Computed values

Q: What does HISS give for PdPt$_{5}$Ag$_{2}$ [#71] (+1.6% [001] uniaxial strain)?
A: The volume is 15.5 Å³ per atom.

Task: estimate the optB88-vdW result for HfTe$_{2}$ [#166].
Answer: volume 32.1 Å³ per atom

Task: estimate the HISS result for Zn2Sn2AsSb3 [C2].
Answer: volume 29.5 Å³ per atom

Q: What does hybrid DFT (HSE06) give for cristobalite-type BAsO4 [I-4] (+2.4% biaxial strain in the (110) plane)?
A: The volume is 12.1 Å³ per atom.
In experiments on unstrained BAsO4 (I-4), the volume is 11.26 Å³/atom (diffraction).

Task: estimate the hybrid DFT (HSE06) result for Nb2Ni [I4/mcm].
Answer: volume 15.4 Å³ per atom

Q: What does DFT-PBEsol give for Sr$_{2}$ScWS$_{3}$O$_{3}$ [#8]?
A: The volume is 17.5 Å³ per atom.

Task: estimate the rVV10 result for Ge$_{3}$S$_{4}$Te$_{2}$ [#156].
Answer: volume 23.3 Å³ per atom

Task: estimate the MS2 result for HfNbInAl [#99].
Answer: volume 18.6 Å³ per atom

Q: What does MACE-MPA-0 (machine-learned potential) give for Cu3Ga2Al [P4/mmm]?
A: The volume is 13.9 Å³ per atom.

Task: estimate the PET-OMat-S (machine-learned potential) result for Cd2Si2AsSb3 [C2].
Answer: volume 29.6 Å³ per atom

Task: estimate the hybrid DFT (HSE06) result for Cs$_{5}$AuO$_{2}$S [#123].
Answer: volume 37.0 Å³ per atom

Task: estimate the rVV10 result for Hf$_{3}$Se$_{3}$S$_{2}$Te [#1].
Answer: volume 26.1 Å³ per atom

Task: estimate the revTPSS result for HfZrB4 [P6/mmm].
Answer: volume 9.9 Å³ per atom

Q: What does hybrid DFT (HSE06) give for Cu2Al2SeSTe2 [#5]?
A: The volume is 23.8 Å³ per atom.

Q: What does DFT-PBEsol give for MgCa$_{2}$F$_{6}$ [#162] (-3% [0001] uniaxial strain)?
A: The volume is 13.2 Å³ per atom.

Task: estimate the hybrid DFT (HSE06) result for Cr$_{2}$InB$_{2}$ [#65].
Answer: volume 10.5 Å³ per atom

Task: estimate the DFT (r2SCAN) result for ZrTiCu [I4mm].
Answer: volume 17.2 Å³ per atom

Task: estimate the DFT (r2SCAN) result for HfTiCN [Pmma].
Answer: volume 11.1 Å³ per atom

Task: estimate the hybrid DFT (HSE06) result for Cu$_{2}$HgIn$_{2}$Se$_{3}$S$_{2}$ [#8].
Answer: volume 24.3 Å³ per atom

Q: What does r2SCAN-L give for ZrTiNb2Si2 [P4mm]?
A: The volume is 17.4 Å³ per atom.

Q: What does DFT (r2SCAN) give for HfMo$_{2}$C$_{2}$N [#156]?
A: The volume is 11.2 Å³ per atom.

Q: What does TM give for In$_{3}$Al$_{2}$N$_{2}$P$_{3}$ [#160]?
A: The volume is 19.1 Å³ per atom.

Q: What does DFT (r2SCAN) give for ZrRuFePb [F-43m]?
A: The volume is 16.5 Å³ per atom.

Q: What does DFT (LDA) give for MgHg3Zn2S2Se4 [P1]?
A: The volume is 24.4 Å³ per atom.